- AlCu2BS4 [No. 82], Mg_{Al} defect, under the most favorable growth conditions for the defect: r2SCAN with HSE06 band edges formation energy with Fermi level at valence band top (charge 0) 1.27 eV, formation energy with Fermi level at valence band top (charge -1) 1.43 eV
- Tl5Pr3(110) surface [No. 63], Tl termination above Pr: r2SCAN meta-GGA work function 3.72 eV
- Ba2TiO4 [P21/c], N on O's site, site 4e at 0.28 0.01 0.57, in the growth that favours it most: r2SCAN with HSE06 band edges (remark: further charges may be stable) formation energy with Fermi level in mid gap 1.59 eV
- orthorhombic AgCsCl2, S_{Cl} defect, 4c site (0, 0.72, 0.25), most favorable growth conditions for this defect: r2SCAN+rVV10 with HSE06 band edges (remark: further charges may be stable) formation energy with Fermi level in mid gap 0.36 eV
- VRuAs [F-43m], Ru vacancy, in the growth that favours it most: r2SCAN with HSE06 band edges (remark: further charges may be stable) formation energy with Fermi level in mid gap 2.16 eV
- LaxY1−xVO4 (x = 0.5) [No. 141], random solid solution: r2SCAN meta-GGA mean nearest neighbour distances (La–O) 2.49 Å, mean nearest neighbour distances (Y–O) 2.40 Å
- In2Bi4S9 [No. 165], Sn_{In} defect: HSE06 hybrid DFT transition level above valence band (+1/-1) 0.83 eV, transition level below conduction band (+1/-1) 0.43 eV
- θ-Al2O3 [C2/m], Hf on Al's site next to Si on Al's site: r2SCAN meta-GGA lowest energy found relative to the nearest pair (charge +2, 4.31 Å apart) -0.07 eV
- NaCl-type YSb(110) surface, YSb termination above YSb: r2SCAN+rVV10 surface energy 1.31 J/m2
- Cu2CaS2 [No. 164], H_{i} defect, under the most favorable growth conditions for the defect: r2SCAN with HSE06 band edges formation energy with Fermi level in mid gap 2.19 eV
- NiAs-type CuSn [P63/mmc], (0001) surface, ending in Sn over Cu: r2SCAN meta-GGA work function 4.45 eV
- high-temperature clinoenstatite (MgSiO3) [No. 15], Si_{i} defect: r2SCAN with HSE06 band edges (remark: further charges may be stable) transition level above valence band (+4/+3) 2.33 eV, transition level below conduction band (+4/+3) 4.25 eV, transition level above valence band (+3/+2) 2.40 eV, transition level below conduction band (+3/+2) 4.18 eV, transition level above valence band (+2/0) 4.34 eV, transition level below conduction band (+2/0) 2.24 eV
- InGeTe3 [No. 148]: r2SCAN+rVV10 volume 31.8 Å³/atom
- Ti5Se8 [No. 12]: r2SCAN meta-GGA volume 21.0 Å³/atom
- NaCaSiO4H [No. 4], Li_{Ca} defect: r2SCAN with HSE06 band edges (remark: further charges may be stable) zero phonon line (electron capture at charge 0) 4.35 eV, relaxation energy (electron capture at charge 0) 1.39 eV, mean phonon energy (electron capture at charge 0) 77 meV, lower bound on the Huang Rhys factor (electron capture at charge 0) 18.1, classical barrier to nonradiative capture (electron capture at charge 0) 1.57 eV, emission peak if radiative (electron capture at charge 0) 2.96 eV
- Cu2V2O7 [Fdd2]: r2SCAN meta-GGA theoretical band gap 1.38 eV [experimental value: band gap = 2.13 eV (powder, diffuse reflectance)]